Calculated properties

When orthorhombic HgCaGe [Pnma, orthorhombic] is calculated with LDA, the average volume per atom is 21.7 Å³ per atom.
When hexagonal silicon(IV) oxide [P6₂22, hexagonal] is calculated with PBEsol, the average volume per atom is 13.9 Å³ per atom. Experimentally, it has a volume of 13.23 Å³/atom (diffraction).
When B5AlN4P2 [R3] is calculated with PET-MAD-S 1.6 (machine-learned potential), the average volume per atom is 8.9 Å³ per atom.
When Li2HgSiS2Se2 [C2] is calculated with PET-OMat-S (machine-learned potential), the average volume per atom is 23.2 Å³ per atom.